Within r2SCAN, orthorhombic Ga5Fe2Si (Pnnm) is found to have a calculated band-gap energy of 0.00 eV.

AgSbO3 (Fd-3m) was studied in r2SCAN, where its calculated band-gap energy equals 0.91 eV. When it is measured, the band gap is 2.3 eV (powder, spectroscopic ellipsometry).

KBa3MgTa3N8 (P21/c) was studied in r2SCAN, where its calculated band-gap energy equals 2.72 eV.

Within r2SCAN, cubic Ga26ZnN27 (F-43m) is found to have a calculated band-gap energy of 0.00 eV.

Within r2SCAN+rVV10, orthorhombic HfS2 (Ibam) is found to have a calculated band-gap energy of 1.46 eV. In the lab, HfS2 (P-3m1) shows a band gap of 1.96 eV.

Within r2SCAN, NpHO (R-3m) is found to have a calculated band-gap energy of 0.91 eV.

cubic V2Ga3Y3O12 (Ia-3d) was studied in r2SCAN, where its calculated band-gap energy equals 0.87 eV.

LaTaO4 (Pbcm) was studied in r2SCAN, where its calculated band-gap energy equals 3.24 eV.

TlPt2S3 (P-3m1) was studied in HSE06, where its calculated band-gap energy equals 1.20 eV.

orthorhombic TcWK4Sb2F24 (Pmmm) was studied in r2SCAN, where its calculated band-gap energy equals 0.16 eV.

trigonal PtCaTeO6 (P312) was studied in HSE06, where its calculated band-gap energy equals 4.10 eV.

A-type Sm2O3 was studied in r2SCAN (remark: 4f levels left out), where its calculated band-gap energy equals 4.39 eV. Experimentally, Sm2O3 (phase not stated) has a band gap of 5.0 eV.

Within DD-RSH-CAM with spin-orbit coupling, tetragonal AlGaYbSe2S2 (P4) is found to have a calculated band-gap energy of 3.40 eV.

cubic V4Ga3FePb4Sr4O24 (P-43m) was studied in HSE06, where its calculated band-gap energy equals 2.49 eV.

Within r2SCAN, IrBH (Pmmm) is found to have a calculated band-gap energy of 0.00 eV.

triclinic Hf7GdHO15 (P1) was studied in HSE06, where its calculated band-gap energy equals 5.73 eV.

hexagonal B5O3N3 (P-62m) was studied in r2SCAN, where its calculated band-gap energy equals 4.73 eV.

PbCu16In8B7Se31Cl (P1) was studied in r2SCANh, where its calculated band-gap energy equals 1.51 eV.

orthorhombic SnNa2Se3 (Cmc2_1) was studied in r2SCAN+rVV10, where its calculated band-gap energy equals 1.77 eV.

orthorhombic BiMg2KTe (Pnma) was studied in HSE06+D3, where its calculated band-gap energy equals 1.67 eV.

Within HSE06, Zn4Be12Se15 (I-43m) is found to have a calculated band-gap energy of 3.20 eV.

Within HSE06, tetragonal Ru4ThCs2Si2P2 (I4/mmm) is found to have a calculated band-gap energy of 0.00 eV.

Within an optimally tuned hybrid with spin-orbit coupling, monoclinic InBi2Y5S12 (C2/c) is found to have a calculated band-gap energy of 2.39 eV.

Sb4TeSe5 (C2/m) was studied in HSE06, where its calculated band-gap energy equals 0.37 eV.

LiBiSe2 (R-3m) was studied in G0W0 with spin-orbit coupling, where its calculated band-gap energy equals 0.96 eV.

triclinic Li2N2H7As (P1) was studied in G0W0 with spin-orbit coupling, where its calculated band-gap energy equals 3.87 eV.

Within HSE06, BiAsS3 (P21/c) is found to have a calculated band-gap energy of 2.16 eV.

Within HSE06, orthorhombic V5CuBiAg5Cs12Te20Se4 (F222) is found to have a calculated band-gap energy of 0.77 eV.

triclinic Ag4AuRu3S8O32 (P-1) was studied in HSE06, where its calculated band-gap energy equals 0.89 eV.

Within HSE06, trigonal Al3CuBaSi3O12 (P-3) is found to have a calculated band-gap energy of 4.04 eV.

Within G0W0 with spin-orbit coupling, rhombohedral Ti15PdMg16O48 (R3) is found to have a calculated band-gap energy of 3.76 eV.

Na2BaBi3TcO13 (P-3) was studied in DD-RSH-CAM with spin-orbit coupling, where its calculated band-gap energy equals 4.00 eV.